First-principles data

* SnSiO4 (space group Cmmm), +1% biaxial strain in the (001) plane: PBEsol+D3(BJ) average electron effective mass 0.27 m_0
* cubic Sr$_{2}$CaWO$_{6}$, P = 8 GPa: vdW-DF-cx calculated energy gap 2.81 eV; vs experiment: Sr2CaWO6 (P21/c) at ambient pressure: band gap = 3.6 eV (powder, diffuse reflectance)
* ilmenite-type MgMnO$_{3}$: SevenNet-0 (machine-learned potential) (remark: not the ground state) compression modulus 148 GPa
* Co1 Mn3 Te4 (space group P$\bar{3}$m1): DFT (PBEsol) (remark: not the ground state) magnetic moment 1.34 μ_B/atom
* CrO (chromous oxide) (space group P4$_{2}$/mmc), ε$_{biax}$ = +1.6% in the (001) plane: SCAN orientationally averaged effective hole mass (harmonic average) 1.388 m_0, maximum local spin moment 3.371 μ_B, strain energy E$_{s}$ 2.927 meV atom⁻¹, mean in-plane normal stress in the tension-positive convention 2.942 GPa
* Ge1 O4 Si1 (space group Cmmm), +2% [100] uniaxial strain: DFT (PBEsol) volume 8.8 Å^3/atom
* Cu1 Rh1 (space group P$\bar{6}$m2): SCAN volume 12.7 Å^3/atom
* cubic diamond (carbon): rVV10 ρ 3.465 g/cm^3, ⟨d$_{NN}$⟩ 1.552 angstrom, a 3.584 angstrom, minimum nearest-neighbour distance for C 1.552 angstrom; vs experiment: density = 3.51 g/cm³ (diamond, 298 K, type I), a = 3.56 Å (diamond, 298 K)
* Mo4SSe3Te4 (space group Pm): HSE06@PBE calculated energy gap 0.85 eV
* NiS (space group F-43m): DFT (PBE) average DOS within approximately ±0.4 eV of the Fermi level 1.046 states/eV per atom, maximum zone-centre vibrational frequency of the computational cell 332.2 1/cm
* Cu1 O3 Zn2 (space group P3m1): DFT (PBEsol) calculated energy gap 0.00 eV
* Al5 Tl2 (space group C2/m): DFT (LDA) average DOS within approximately ±0.2 eV of the Fermi level 0.382 states/eV per atom